We ran PBE on ScInN2 (R-3m) and found that its formation energy is -0.77 eV/atom. We ran PBEsol on CuTaS$_{3}$ (Amm2) and found that its V/N is 17.2 Å³/atom. In experiments on CuTaS3 (Pnma), the volume is 19.80 Å³/atom (diffraction). When B1 scandium nitride (at 5 GPa) is calculated with PBEsol, the electronic density of states near the Fermi level (within about 0.2 eV) is 0.033 states/eV per atom. When ordered Hf$_{0.5}$Zr$_{0.5}$O$_{2}$ (Pc) (uniaxially strained by +2% along [010], zero transverse strain) is calculated with HSE06@PBE, the computed minimum vertical band gap is 6.164 eV.